Calculated properties

Calculations on LaBi (Fm-3m) with r²SCAN+D4 yield a bulk modulus B of 52 GPa. As measured, it has a bulk modulus of 52 GPa (rock salt (B1), powder, high-pressure synchrotron XRD).
With PBE+D3(BJ), we obtain for Pt3Se4S2 (R3, no. 146) (under biaxial strain of -2% in the (0001) plane) a cell length a of 6.292 angstrom, a lattice constant c of 14.83 angstrom, a ρ_calc of 9.458 g/cc, a mean nearest-neighbor separation of 2.448 angstrom, a minimum first-shell distance around Pt of 2.409 angstrom and a distance from platinum to the furthest atom in its first coordination sphere of 2.512 angstrom.
With DFT (PBEsol), we obtain for Hf4Al2CN (P-3m1) (+1.5% biaxial strain in the (0001) plane) a cell length a of 3.252 angstrom, a lattice constant c of 14.05 angstrom, a ρ_calc of 10.24 g/cc, a mean nearest-neighbor separation of 2.418 angstrom, a minimum first-shell distance around Al of 2.942 angstrom and a distance from aluminum to the furthest atom in its first coordination sphere of 3.252 angstrom.
Calculations on TiHfCaBaO6 (F-43m, no. 216) with r2SCAN meta-GGA yield a V/N of 13.1 Å^3/atom.
Calculations on TiS2 (P-3m1) (-3% biaxial strain in the (0001) plane) with r²SCAN+rVV10 yield an electronic DOS in a window of about ±0.2 eV centered on the Fermi energy of 0.167 states/eV per atom and an avg. Fermi velocity vF of 4.011 10⁵ m/s.
With DFT (PBE), we obtain for Sn5Si3 (P-43m, no. 215) a min. optical phonon freq. at Γ (imag. as negative) of 51.41 cm-1.
Calculations on WMo2ReS8 (Imm2) with GFN1-xTB (tight binding) (remark: doubtful: it relaxed to a cell whose proportions differ from the given one's by over 8%) yield an electronic DOS in a window of about ±0.4 eV centered on the Fermi energy of 0.245 states/eV per atom.
With r2SCAN meta-GGA, we obtain for WP (P-6m2) an enthalpy of formation of -0.41 eV/atom.
With r2SCAN meta-GGA, we obtain for Al2AsSb (R3m, no. 160) a hole effective mass (harmonic mean over directions) of 0.226 m_e.
Calculations on IrRu (P-6m2, no. 187) with DFT (PBE) yield a ρ_calc of 17.28 g/cc, a mean nearest-neighbor separation of 2.690 angstrom, a cell length a of 2.732 angstrom, a lattice constant c of 4.359 angstrom and a closest interatomic contact involving ruthenium of 2.690 angstrom.
Calculations on Cd3ZnS4 (P-43m) with PET-OMAD-S+D3(BJ) (machine-learned potential) yield a V/N of 22.6 Å^3/atom.
Calculations on rock salt strontium selenide (at a pressure of 4 GPa) with DFT (PBE) yield a calculated band gap of 2.06 eV. Experiment gives SrSe (NaCl type, Fm-3m) at ambient pressure an optical gap of 3.73 eV (300 K, absorption edge).
With DFT-LDA, we obtain for Ni2Co4MoTa (Amm2, no. 38) (under biaxial strain of +0.8% in the (010) plane) a distance from nickel to the furthest atom in its first coordination sphere of 2.623 angstrom and an ε⊥ (normal to the (010) plane) of -0.627 %.
Calculations on Au2Th (P6/mmm, no. 191) (at a pressure of 4.5 GPa) with DFT (PBEsol) (remark: without LO-TO splitting) yield a highest-frequency Γ mode without LO–TO splitting of 154 cm-1.
Calculations on Ge2Al2Te5 (P-3m1, no. 164) (under biaxial strain of -1.2% in the (0001) plane) with DFT-LDA (remark: doubtful) yield an electronic DOS in a window of about ±0.2 eV centered on the Fermi energy of 0.159 states/eV per atom.
Calculations on fcc Ca (Fm-3m) with DFT-LDA yield a V/N of 38.2 Å^3/atom. Experimentally, it has a volume of 43.63 Å³/atom (299 K, diffraction).
With DFT (PBE), we obtain for B2 AuLu (Pm-3m, no. 221) (under biaxial strain of -1% in the (111) plane) a V/N of 21.9 Å^3/atom. When unstrained AuLu (Pm-3m) is measured, the volume is 21.35 Å³/atom (diffraction).
With DFT (PBEsol), we obtain for Ba2CeZrO6 (P4/mmm) a cell length a of 6.096 angstrom, a lattice constant c of 4.297 angstrom, a ρ_calc of 6.260 g/cc, a mean nearest-neighbor separation of 2.295 angstrom, a minimum first-shell distance around Ba of 3.044 angstrom and a distance from barium to the furthest atom in its first coordination sphere of 3.048 angstrom.
With MACE-MPA-0 (machine-learned potential), we obtain for lead(II) oxide (P6_3/mmc, no. 194) a V/N of 18.1 Å^3/atom. In experiments on PbO (P4/nmm), the volume is 19.88 Å³/atom (300 K, diffraction).
Calculations on Al2CoIr (P4/mmm, no. 123) with DFT (PBE) yield a V/N of 12.7 Å^3/atom.
With PET-OMat-S+D3(BJ) (machine-learned potential), we obtain for Sc4InN5 (Immm) a bulk modulus B of 199 GPa.
Calculations on MgZnSiO4 (I212121) (+3% shear strain between [010] and [100]) with DFT (PBEsol) yield a me* of 0.37 m_e.
With DFT (PBEsol), we obtain for Pb2NbSnO6 (P4mm) a V/N of 14.3 Å^3/atom.
With DFT-LDA, we obtain for lead fluorosilicate (R-3, no. 148) (under biaxial strain of +1% in the (10-10) plane) a me* of 0.85 m_e.
With PET-OMat-S (machine-learned potential), we obtain for Co2RhRu (P3m1, no. 156) a G_VRH of 113.1 GPa, a VRH-averaged elastic modulus E of 288.8 GPa, a C11 of 389.1 GPa, a C12 of 145.1 GPa, a C13 of 123.8 GPa and a C33 of 380.3 GPa.
With DFT (PBE), we obtain for Mg4LaSi3 (P4/mmm, no. 123) (remark: doubtful: it includes the strain energy of another functional's geometry) an enthalpy of formation of -0.31 eV/atom.
Calculations on wurtzite indium arsenide (P6_3mc, no. 186) (under biaxial strain of +1% in the (11-20) plane) with DFT (PBEsol) (remark: without LO-TO splitting) yield a highest-frequency Γ mode without LO–TO splitting of 208 cm-1. As measured, InAs (P63mc) has a highest zone-centre phonon of 217.2 cm⁻¹ (nanostructure, 78 K, Raman scattering).
With DFT (PBEsol), we obtain for AlB3N4 (Pm, no. 6) (shear strain of +1.8% between the [100] and [010] directions) (remark: doubtful) a hole effective mass (harmonic mean over directions) of 0.946 m_e.
Calculations on nickel germanide (P6/mmm, no. 191) with DFT (PBE) (remark: doubtful) yield a ρ_calc of 7.576 g/cc.
With LAK, we obtain for wurtzite silicon carbide (under biaxial strain of -0.75% in the (0001) plane) a strain energy of 2.400 meV per atom and a mean in-plane stress σ∥ (positive = tensile) of -4.861 GPa.
With MACE-MPA-0 (machine-learned potential), we obtain for Co9PtFe2 (P4/mmm, no. 123) (remark: without LO-TO splitting) a highest-frequency Γ mode without LO–TO splitting of 215 cm-1.
With rVV10, we obtain for NiCo3Fe4 (I4/mmm, no. 139) (ε_biax = +2.4% in the (100) plane, all other strains zero) a magnetic moment per atom of 2.12 Bohr magnetons per atom.